First-principles data

Na3YBr6 in C2/m by r2SCAN+rVV10 => formation energy per atom -1.92 eV atom⁻¹
Hf8N9 in No. 166 by r²SCAN => formation energy per atom -1.74 eV atom⁻¹
Pt2YSi2 in No. 129 by r²SCAN => formation energy per atom -1.17 eV atom⁻¹
CdLi2Cl4 in No. 65 by r²SCAN => formation energy per atom -1.76 eV atom⁻¹
CsRb2BiV2O8 in P-3m1 by r²SCAN => formation energy per atom -2.32 eV atom⁻¹
AlScCO in No. 166 by r2SCANh => formation energy per atom -1.95 eV atom⁻¹
Ga4AuRh5 in No. 123 by GGA-PBEsol => formation energy per atom -0.57 eV atom⁻¹
NpO3 (neptunium trioxide) in No. 167 by r²SCAN => formation energy per atom -2.94 eV atom⁻¹
PbIO2Cl in I4mm by rev-vdW-DF2 => formation energy per atom -0.72 eV atom⁻¹
MgCo2O4 (magnesium cobaltite) in No. 227 by r²SCAN => formation energy per atom -1.84 eV atom⁻¹
Fe2La3H13 in No. 160 by r²SCAN => formation energy per atom -0.48 eV atom⁻¹
La3TiSb5 in P63/mcm by r2SCAN+rVV10 => formation energy per atom -1.19 eV atom⁻¹
Al9Sr5 in No. 166 by r²SCAN => formation energy per atom -0.30 eV atom⁻¹
UO2Br2 in Pnma by r²SCAN => formation energy per atom -2.38 eV atom⁻¹; vs observed: UO2Br2 (phase not stated): formation enthalpy -276.6 kcal/mol (298 K)
PaSrF7 in No. 11 by r²SCAN => formation energy per atom -4.14 eV atom⁻¹
FeTiSi in No. 46 by BEEF-vdW => formation energy per atom -0.69 eV atom⁻¹
WMnB in Pnma by r²SCAN => formation energy per atom -0.35 eV atom⁻¹
NaNiF3 (sodium nickel fluoride) in No. 63 by r²SCAN => formation energy per atom -2.56 eV atom⁻¹
YLi2SiN3 in No. 12 by r²SCAN => formation energy per atom -1.20 eV atom⁻¹
Pa2La2CsAs5 in No. 166 by GGA-PBE => formation energy per atom -1.14 eV atom⁻¹
CaBeF4 (calcium fluoroberyllate) in No. 180 by r²SCAN => formation energy per atom -3.86 eV atom⁻¹
TlVO5Se in No. 33 by r²SCAN => formation energy per atom -1.61 eV atom⁻¹
TlSeO2F in No. 11 by vdW-DF-cx => formation energy per atom -1.13 eV atom⁻¹
ZnMg3Ca2N4 in No. 164 by r²SCAN => formation energy per atom -0.89 eV atom⁻¹
Co2MnGe in Fm-3m by r²SCAN => formation energy per atom -0.27 eV atom⁻¹; vs observed: formation enthalpy -127 kJ/mol (give or take 0.031, at 298 K, by direct synthesis calorimetry)
BaLiAs in No. 187 by r2SCAN+rVV10 => formation energy per atom -1.15 eV atom⁻¹
SI2O6 (iodosyl sulfate) in No. 15 by r2SCAN+rVV10 => formation energy per atom -0.72 eV atom⁻¹
AlTmO3 in No. 194 by GGA-PBEsol => formation energy per atom -3.38 eV atom⁻¹
PtHfLi2Sb2 in No. 115 by r2SCAN+rVV10 => formation energy per atom -0.67 eV atom⁻¹
PtTc3 in No. 221 by r2SCAN+rVV10 => formation energy per atom -0.14 eV atom⁻¹
Rb2B9C2N7 in No. 38 by r²SCAN => formation energy per atom -1.06 eV atom⁻¹
BiLuO4 in No. 65 by r2SCAN+rVV10 => formation energy per atom -2.22 eV atom⁻¹